Calculated properties

Calculations on tetragonal CsInTe₂ (No. 119) with DFT-HSE06 yield a V/N of 40.8 Å^3/atom. When CsInTe2 (C2/c) is measured, the volume is 42.56 Å³/atom (293 K, diffraction).
Calculations on tetragonal LaNiSb₂ (No. 129) ((110) biaxial strain, ε = +0.5%) with DFT-HSE06 yield a V/N of 24.5 Å^3/atom.
With DFT-r2SCAN, we obtain for CsLiMgO2 (C2/m) a V/N of 15.3 Å^3/atom.
Calculations on rhombohedral K₂TlPBr₆ (No. 148) with DFT-r2SCAN yield a V/N of 36.3 Å^3/atom.
With DFT-r2SCAN, we obtain for YAl2 (P6/mmm) (+2% biaxial strain in the (0001) plane) a V/N of 21.4 Å^3/atom.
With DFT-PBEsol, we obtain for rhombohedral Ba₃Ca₃Bi₂SbH₃ (No. 155) (external pressure of 2 GPa) a V/N of 26.5 Å^3/atom.
With PET-OMAD-S (machine-learned potential), we obtain for orthorhombic TaAl (No. 63) a V/N of 16.3 Å^3/atom.
Calculations on tetragonal NiAg₄Cu₂ (No. 139) with EAM (force field) yield a V/N of 16.4 Å^3/atom.